With MACE-MPA-0 (machine-learned potential), we obtain for RuFeNiAl (space group F-43m) (+1.6% uniaxial strain along [111]) an average volume per atom of 12.9 A^3/atom.

Calculations on In2GaAl4P7 (space group Imm2) with GGA-PBE (remark: doubtful) yield an electron effective mass m* of 0.39 mₑ.

Calculations on BN (space group No. 187) (+1% biaxial strain in the (0001) plane) with GFN1-xTB (tight binding) (remark: doubtful) yield a hole eff. mass (directional harmonic avg.) of 1.897 mₑ.

Calculations on brownmillerite Sr2Fe2O5 (space group No. 46) (spins alternating (100) planes) with GGA-PBEsol yield a density of 5.208 g/cm³ and a mean nearest-neighbor separation of 2.004 angstrom.

Calculations on cubic LaAlO3 (space group Pm-3m) with GGA-PBE yield a ΔH_f of -3.31 eV per atom. Experimentally, La2Al2O6 (R-3c) has a formation enthalpy of -3588 kJ/mol (298 K).

With GGA-PBE, we obtain for t-ZrO2 (at 4 GPa) an average volume per atom of 11.3 A^3/atom. When ZrO2 (P42/nmc) at ambient pressure is measured, the volume is 11.16 Å³/atom (diffraction).

With GGA-PBE, we obtain for RhSi (space group No. 14) (-3.6% uniaxial strain along [001]) a ΔE vs. the undeformed cell of 13.32 meV atom⁻¹ and an axial stress under uniaxial loading (tensile positive) of -8.712 GPa.

Calculations on Pb4SSe3 (space group No. 25) with rev-vdW-DF2 yield a calculated band gap of 0.30 eV.

Calculations on Sr2NbSnO6 (space group P4/mmm) with GGA-PBE yield an average volume per atom of 13.9 A^3/atom.

Calculations on orthorhombic perovskite BaTiO3 (+0.75% biaxial strain in the (010) plane) with LDA yield an electron effective mass m* of 0.70 mₑ. In experiments on BaTiO3 (P4mm), the electron mass is 6.5 m_e (n-type).

Calculations on rock-salt CaSe (space group Fm-3m) (+1.2% uniaxial strain along [111]) with LDA yield an average volume per atom of 24.7 A^3/atom.

With GGA-PBE, we obtain for LaZn (space group Pm-3m) (on the lattice of YZn) an average DOS within approximately ±0.2 eV of the Fermi level of 0.936 states/eV per atom, a mean Fermi speed of 4.791 10⁵ m/s, a G_H of 29.73 GPa, an E_VRH of 79.54 GPa, an elastic stiffness coefficient c11 of 98.52 GPa and an elastic stiffness coefficient c12 of 73.31 GPa.

With GGA-PBE, we obtain for Al6PAs4Sb (space group R3) a calculated minimum vertical band gap of 1.450 eV.

With GGA-PBEsol, we obtain for RuAl2 (space group No. 139) (-1% uniaxial strain along [100]) an average volume per atom of 13.6 A^3/atom.

With GGA-PBE, we obtain for Ga4AlPAs4 (space group No. 8) (+0.75% biaxial strain in the (001) plane) a hole eff. mass (directional harmonic avg.) of 0.149 mₑ.

With LDA, we obtain for HfGeSi4N8 (space group No. 160) (-2% biaxial strain in the (10-10) plane) an average volume per atom of 9.0 A^3/atom.

Calculations on Ba2ZrTiO6 (space group Fm-3m) with SevenNet-0 (machine-learned potential) yield an average volume per atom of 14.2 A^3/atom.

Calculations on MgNiZn (space group Imma) (-2.25% uniaxial strain along [100]) with GGA-PBEsol yield a calculated band gap of 0.00 eV.

With GGA-PBEsol, we obtain for SnSiC2 (space group No. 25) a density of 4.820 g/cm³, a mean nearest-neighbor separation of 1.836 angstrom, a lattice constant a of 2.613 angstrom, a unit-cell parameter b of 3.058 angstrom, a length of lattice vector c of 7.364 angstrom and a ⟨d_NN⟩ (Sn site, 2-fold coordination) of 2.348 angstrom.

With MACE-MPA-0 (machine-learned potential), we obtain for HfSnS4 (space group No. 115) an average volume per atom of 22.1 A^3/atom.

Calculations on PdPtSbNa (space group P3m1) with GGA-PBE yield an average DOS within approximately ±0.2 eV of the Fermi level of 0.539 states/eV per atom and a mean Fermi speed of 5.012 10⁵ m/s.

With GGA-PBEsol, we obtain for hexagonal LiO (+1% uniaxial strain along [11-20]) an electron effective mass m* of 0.90 mₑ.

Calculations on IrNiGeSi (space group No. 31) with PET-OMat-S (machine-learned potential) yield a lowest zone-center optical phonon frequency (negative if imaginary) of 82.64 cm-1.

Calculations on EuGe2-type CaSi2 with PET-OMAD-S (machine-learned potential) yield an average volume per atom of 20.7 A^3/atom. When CaSi2 (P-3m1) is measured, the volume is 22.25 Å³/atom (diffraction).

With GGA-PBE, we obtain for Na3In (space group No. 139) (at 2 GPa) a calculated band gap of 0.00 eV.

With GGA-PBEsol, we obtain for NiFe (space group No. 59) (-1% biaxial strain in the (001) plane) a net magnetization of 1.55 Bohr magnetons per atom. As measured, unstrained Fe0.5Ni0.5 (alloy, Fm-3m) has a saturation moment per atom of 1.65 μB (magnetisation).

With GGA-PBE, we obtain for TiBiRu2O6 (space group No. 146) a calculated band gap of 0.00 eV.

With r²SCAN, we obtain for In2AsAl2N5 (space group No. 160) an average DOS within approximately ±0.2 eV of the Fermi level of 0.071 states/eV per atom.

Calculations on Hf4Co7Ge6 (space group No. 229) (+0.75% biaxial strain in the (110) plane) with GGA-PBE yield a density of 10.66 g/cm³, a mean nearest-neighbor separation of 2.508 angstrom, a shortest center-to-vertex distance in the Ge coordination polyhedron of 2.415 angstrom and a distance from Ge to its farthest first-shell neighbor of 2.514 angstrom.

Calculations on InGaAs2 (space group No. 59) with GGA-PBEsol yield a density of 5.672 g/cm³, a mean nearest-neighbor separation of 2.541 angstrom, a lattice constant a of 4.245 angstrom, a unit-cell parameter b of 5.618 angstrom, a length of lattice vector c of 8.211 angstrom and a ⟨d_NN⟩ (As site, 3-fold coordination) of 2.602 angstrom.

Calculations on SnGeSe4 (space group No. 65) with GGA-PBEsol (remark: doubtful: it includes the strain energy of another functional's geometry) yield a ΔH_f of -0.03 eV per atom.

With r²SCAN, we obtain for Al2MnNi (space group No. 123) a calculated band gap of 0.00 eV.